First-principles data

Crystal; Symmetry; Case; Functional; Remark; Result; experimental value
CsVMo2O8; P-3m1; at 4 GPa; r2SCAN; -; computed band gap 0.00 eV; -
phenacite-type Ge3N4; -; starting from the P63/m structure; PET-OMat-S (machine-learned potential); -; formation energy from the elements -0.10 eV atom⁻¹; Ge3N4 (phase not stated): formation enthalpy = -65.3 kJ/mol (298 K)
lithium cobalt nickel oxide Li2CoNiO4; Imma; starting from Imma polymorph 1; PBE; -; net spin moment 0.13 μB per atom; -
K3Li3PAs; R3m; +1.6% (0001) biaxial strain; GW (G0W0@PBE); -; computed min. direct gap 1.904 eV; -
orthorhombic GeS; Pnma; +2% uniaxial deformation along [001], cell otherwise fixed; HSE06@PBE; -; computed band gap 1.82 eV; unstrained GeS (orthorhombic distorted rocksalt, Pnma): band gap = 1.7 eV
ordered In0.5Ga0.5Se; R3m; ε_[1-100] = +1.5%, uniaxial; r2SCAN+D3(BJ); without LO-TO splitting; highest optical phonon frequency at Γ 268 1/cm; -
Sb2Te3; Pnma; -; HSE06@PBE; -; computed band gap 0.66 eV; Sb2Te3 (layered quintuple-layer structure, R-3m): band gap = 0.2 eV (scanning tunneling spectroscopy)
K2PtCl6-type K2TiCl6; -; -; PET-MAD-S 1.6 (machine-learned potential); -; formation energy from the elements -2.10 eV atom⁻¹; formation enthalpy = -1747 kJ/mol, or -2.012 eV/atom